First-principles data

With r²SCAN, we obtain for AlMoV<sub>4</sub> (space group #123) (P = 6 GPa) a cell volume per atom of 13.5 Å^3/atom.
With HSE, we obtain for AgAlTe<sub>2</sub> (space group #156) a cell volume per atom of 26.9 Å^3/atom. Experiment gives AgAlTe2 (I-42d) a volume of 29.31 Å³/atom (diffraction).
With GGA-PBEsol, we obtain for cristobalite-type AlPO4 (space group I-4) (-1% biaxial strain in the (001) plane) a cell volume per atom of 15.4 Å^3/atom. In experiments on unstrained AlPO4 (P3221), the volume is 12.88 Å³/atom (298 K, diffraction).
With SevenNet-0 (machine-learned potential), we obtain for Y2Ni2Te (space group P-6m2) (-2% biaxial strain in the (0001) plane) a cell volume per atom of 21.9 Å^3/atom.
With GGA-PBEsol, we obtain for CaSc<sub>2</sub>Se<sub>4</sub> (space group #97) a cell volume per atom of 26.0 Å^3/atom.
With MN15, we obtain for Ag2ZnGeS3Te (space group Cm) a cell volume per atom of 23.0 Å^3/atom.
With MS-B86bl, we obtain for InAl2P3 (space group I-4m2) (+2% biaxial strain in the (001) plane) a cell volume per atom of 22.9 Å^3/atom.
Calculations on CsRbGeCl4 (space group I4mm) (+1% uniaxial strain along [110]) with HSE yield a cell volume per atom of 33.8 Å^3/atom.
Calculations on B<sub>2</sub>GaInP<sub>4</sub> (space group #38) with mBEEF yield a cell volume per atom of 16.7 Å^3/atom.
Calculations on SeZn (space group #156) with GGA-PBEsol yield a cell volume per atom of 22.4 Å^3/atom. When SeZn (F-43m) is measured, the volume is 22.76 Å³/atom (diffraction).
Calculations on PbTi<sub>5</sub> (space group #10) with HISS yield a cell volume per atom of 18.1 Å^3/atom.
With optB88-vdW, we obtain for BaF<sub>6</sub>W (space group #166) (remark: doubtful: it relaxed to a cell whose proportions differ from the given one's by over 8%) a cell volume per atom of 15.2 Å^3/atom.
Calculations on Rb2LuGaBr6 (space group R-3) with WC yield a cell volume per atom of 34.8 Å^3/atom.
With PET-OMat-S (machine-learned potential), we obtain for AsCu<sub>3</sub>Se<sub>4</sub> (space group #215) (P = 1 GPa) a cell volume per atom of 21.8 Å^3/atom.
Calculations on Al<sub>5</sub>As<sub>3</sub>PSb (space group #160) with PET-OMat-S (machine-learned potential) yield a cell volume per atom of 24.2 Å^3/atom.
With LDA, we obtain for Ge3Si2C (space group P3m1) (-1% biaxial strain in the (10-10) plane) a cell volume per atom of 17.5 Å^3/atom.